Computed values

Q: What does MACE-MPA-0 (machine-learned potential) give for HfP4Ta6 (#187) (remark: doubtful: the cell is unstable against strain in DFT)?
A: The shear modulus (Hill average) is 80.74 GPa, the Young's modulus (Hill average) is 216.1 GPa, the elastic constant C11 is 314.7 GPa, the elastic constant C12 is 188.1 GPa, the elastic constant C13 is 161.9 GPa and the elastic constant C33 is 347.5 GPa.

Task: estimate the HSE06 result for Nb2Ni (#129).
Answer: density of states within about 0.2 eV of the Fermi level 0.720 states/eV per atom

Q: What does r²SCAN+rVV10 give for AuCuIn2 (#156)?
A: The density of states within about 0.2 eV of the Fermi level is 0.382 states/eV per atom.

Q: What does r²SCAN give for tetragonal tungsten bronze K0.6Li0.4NbO3 (#127) (under biaxial strain of +1.5% in the (110) plane)?
A: The volume is 13.0 Å³ per atom.

Task: estimate the r²SCAN result for Si2Zr (#181) (lattice fixed to that of TaSi2).
Answer: elastic constant C33 581.3 GPa, elastic constant C44 95.69 GPa, Poisson's ratio (Hill average) 0.262, longitudinal speed of sound in a polycrystal 8.491 km/s, transverse speed of sound in a polycrystal 4.824 km/s and elastic Debye temperature 655.8 K
Measurements on unstrained Si2Zr (Cmcm) find a Poisson's ratio of 0.22 and a Debye temperature of 678 K.

Q: What does r²SCAN+rVV10 give for Pt2Se3 (#166)?
A: The volume is 20.3 Å³ per atom.

Task: estimate the PBEsol result for AuFe2Pd6 (#69) (FM spin arrangement).
Answer: volume 14.3 Å³ per atom

Q: What does r²SCAN give for Al4Co2CuRu (#139)?
A: The volume is 12.2 Å³ per atom.

Task: estimate the PBEsol result for CuGe2MnSr (#5) (remark: not the ground state).
Answer: volume 18.2 Å³ per atom

Q: What does SevenNet-l3i5 (machine-learned potential) give for Ba2O9Ru3Sr (#166)?
A: The formation energy is -1.76 eV per atom.

Q: What does r²SCAN+D3(BJ)-ATM give for C4H8N2O2Se (#2) (at 4.5 GPa)?
A: The volume is 8.1 Å³ per atom.

Task: estimate the LDA result for CrNi3S2Se2 (#35).
Answer: density of states within about 0.2 eV of the Fermi level 1.020 states/eV per atom

Task: estimate the r²SCAN result for CoPt6Fe5 (Cmmm) (remark: doubtful: it includes the strain energy of another functional's geometry).
Answer: formation energy -0.32 eV per atom

Q: What does r²SCAN give for BaFeLaO4 (#107)?
A: The lattice constant a is 3.912 Å, the lattice constant c is 13.47 Å, the density is 6.382 g/cm³ and the mean distance to the nearest neighbour is 2.136 Å.

Task: estimate the rVV10 result for C6H6Al2F2O4 (#2).
Answer: lowest optical phonon at the zone centre (negative if imaginary) 62.16 cm⁻¹

Task: estimate the AM05 result for La2O6SnSr (#146) (ordered R3 structure with 62% unlike-atom pairs) (remark: doubtful: it includes the strain energy of another functional's geometry).
Answer: energy relative to the R3 order with 71% unlike pairs -6.064 meV/atom

Q: What does PBEsol+D3 give for AgBiS2 (P4mm)?
A: The volume is 21.6 Å³ per atom.
In the lab, AgBiS2 (P-3m1) shows a volume of 22.79 Å³/atom (diffraction).

Task: estimate the HSE06+D3(BJ) result for C2H12Tl2N2 (P21/c).
Answer: calculated band gap 4.65 eV

Q: What does r²SCAN give for ordered Sc4Pt2CuZn0.5Cd0.5 (#10) (under biaxial strain of -2.4% in the (001) plane)?
A: The density of states within about 0.4 eV of the Fermi level is 0.575 states/eV per atom, the energy relative to the unstrained cell is 12.62 meV/atom and the mean in-plane stress, positive in tension is -4.716 GPa.

Q: What does PBEsol+SOC give for PuSb (#225) (under biaxial strain of +0.75% in the (001) plane)?
A: The calculated band gap is 0.00 eV.

Q: What does WC give for tetragonal PtS ((001) biaxial strain, ε∥ = +1.5%, ε⊥ = 0)?
A: The lowest optical phonon at the zone centre (negative if imaginary) is 103.6 cm⁻¹.

Task: estimate the r²SCAN result for K2NiF4-type Ca2GeO4 (I4/mmm) (+0.75% biaxial strain in the (100) plane).
Answer: calculated smallest direct gap 4.309 eV

Q: What does MACE-MPA-0 (machine-learned potential) give for AgAuPd2Sn4 (#164)?
A: The shear modulus (Hill average) is 18.47 GPa, the Young's modulus (Hill average) is 51.09 GPa, the elastic constant C11 is 90.20 GPa, the elastic constant C12 is 71.74 GPa, the elastic constant C13 is 49.78 GPa and the elastic constant C33 is 136.2 GPa.

Q: What does PBEsol give for RuCu4Au4 (I4/mmm) (remark: without LO-TO splitting)?
A: The highest zone-center phonon is 211 cm⁻¹.